Calculated properties

hexagonal close-packed Re, biaxial ε_∥ = +3%, (11-20) plane
functional: DFT-PBE
lowest zone-center optical phonon frequency (negative if imaginary): -32.73 cm-1

ordered MgS0.2Te0.8 (R3m)
functional: PBEsol0
calculated band gap E_g: 3.28 eV

Cs2 Cu1 I6 In1 (Fm-3m)
functional: DFT-PBE
volume: 40.9 Å^3/atom

O4 Ta1 Y1 (P21), biaxial ε_∥ = +2%, (001) plane
functional: DFT-r2SCAN
calculated smallest direct gap: 3.613 eV
experimental value: unstrained O4 Ta1 Y1 (C2/c): band gap 5.0 eV (transmittance)

ordered Sc0.4In0.2Ga0.4N (R-3m)
functional: DFT-PBE
calculated smallest direct gap: 2.199 eV

Bi1 Na1 O6 Ti2 (C2/m), biaxial ε_∥ = +2%, (100) plane
functional: DFT-r2SCAN
distance from Bi to its farthest first-shell neighbor: 2.381 Å
strain perpendicular to the (100) plane: -1.677 %

In2 S1 Te2, sheet
functional: DFT-PBE
N(E) within ~0.2 eV of E_F: 0.368 states/eV per atom

Ni1 Pd1 Si2 (P21)
functional: PET-OMAD-S (machine-learned potential)
volume: 12.6 Å^3/atom

SnSi5C6 (Cm)
functional: PET-OMAD-S (machine-learned potential)
lowest zone-center optical phonon frequency (negative if imaginary): 129.0 cm-1

ZrTi2N3 (Immm), -3% uniaxial strain along [010]
functional: DFT-PBE
distance from Ti to its farthest first-shell neighbor: 2.242 Å
avg. transverse strain ε_T: 0.748 %

hexagonal PdTe
functional: DFT-PBEsol
lowest zone-center optical phonon frequency (negative if imaginary): 75.75 cm-1

ordered MgS0.6Se0.4 (R3m)
functional: DFT-PBEsol
m_h* (harmonic average over directions): 0.712 mₑ

Ag1 Al3 Na2 O6 (C2/c)
functional: MACE-MPA-0 (machine-learned potential)
compression modulus: 144 GPa

Cd1 Ni1 O2 (Fd-3m)
functional: PW91
remark: doubtful: it includes the strain energy of another functional's geometry
enthalpy of formation: -0.79 eV per atom

ordered Ge1.5Si1.5P4 (P-6)
functional: PET-OMat-S (machine-learned potential)
volume: 23.0 Å^3/atom

Mg5 O7 Zn2 (C2/m), biaxial ε_∥ = +1.5%, (100) plane
functional: DFT-PBEsol
remark: doubtful
m_h* (harmonic average over directions): 1.396 mₑ

Pt3 Se4 Te2, sheet, in-plane ε_xx = ε_yy = -1%
functional: PET-OMat-S (machine-learned potential)
strain energy per atom: 2.100 meV atom⁻¹
average in-plane stress (tensile positive): -2.372 N/m

Se1 Te1 V1, sheet
functional: DFT-PBEsol
magnetic moment: 0.28 Bohr magnetons per atom

Ca2HfSnO6 (Amm2)
functional: DFT-PBEsol
calculated density: 5.852 g/cm3
mean nearest-neighbour (NN) spacing: 2.093 Å
cell parameter a: 4.039 Å
length of lattice vector b: 8.060 Å
lattice constant c: 8.252 Å
mean distance between the calcium site and the 4 closest atoms: 2.453 Å

Co6 O16 S1 Sr4 (Fmm2)
functional: PBE+U
largest local spin magnetic moment μ_spin: 2.940 μB

Hf3 Ni2 Si3 (Cmcm), +2% (001) biaxial strain, out-of-plane dimension fixed
functional: DFT-PBE
mean nearest-neighbour (NN) spacing: 2.493 Å
shortest bond length from Si to its first coordination sphere: 2.323 Å
distance from Si to its farthest first-shell neighbor: 2.988 Å

ordered Hf0.75Zr0.25O2 (P-42m), biaxial ε_∥ = -0.5%, (001) plane
functional: DFT-PBEsol
electron effective mass: 0.86 mₑ

ordered Ga1.5Al0.5O3 (Cm), under uniaxial strain of -1% in the [010] direction
functional: HSE06@PBE
calculated band gap E_g: 4.52 eV
experimental value: Ga1.5Al0.5O3 (alloy, monoclinic beta, C2/m): band gap 5.15 eV (film, XPS energy loss onset)

ordered Cd0.8Hg0.2S (P3m1), +1.6% [0001] uniaxial strain, lateral dimensions fixed
functional: DFT-PBEsol
calculated smallest direct gap: 0.442 eV

ordered Cd0.5Zn0.5S (P3m1)
functional: DFT-HSE06
calculated band gap E_g: 2.59 eV

Bi2TiAlO6 (P4/mmm)
functional: DFT-PBE
remark: without LO-TO splitting
ω_max(Γ): 646 cm-1

ordered CuIn0.5Ga0.5O2 (P-3m1)
functional: DFT-PBE
elastic stiffness c33: 368.3 GPa
elastic stiffness c44: 23.12 GPa
polycrystalline Poisson's ratio ν (Hill average): 0.355
isotropic aggregate V_P: 5.535 km s⁻¹
S-wave velocity of the polycrystalline material: 2.621 km s⁻¹
θ_D from elastic constants: 374.8 K

InGa2AlO6 (Cm), -1% biaxial strain in the (010) plane
functional: revPBE+D3(BJ)
electron effective mass: 0.26 mₑ

Na4SrCS (P-6m2)
functional: DFT-PBEsol
N(E) within ~0.2 eV of E_F: 0.189 states/eV per atom

NiSbSe4 (P2/m)
functional: PET-OMat-S (machine-learned potential)
remark: doubtful: it relaxed to a cell whose proportions differ from the given one's by over 8%
volume: 23.0 Å^3/atom

Mo1 O7 Sr3 Zr1 (I4mm)
functional: WC
remark: doubtful
largest local spin magnetic moment μ_spin: 0.400 μB

Cd1 Ge3 Rh1 (I4mm)
functional: PET-OMat-S (machine-learned potential)
volume: 19.2 Å^3/atom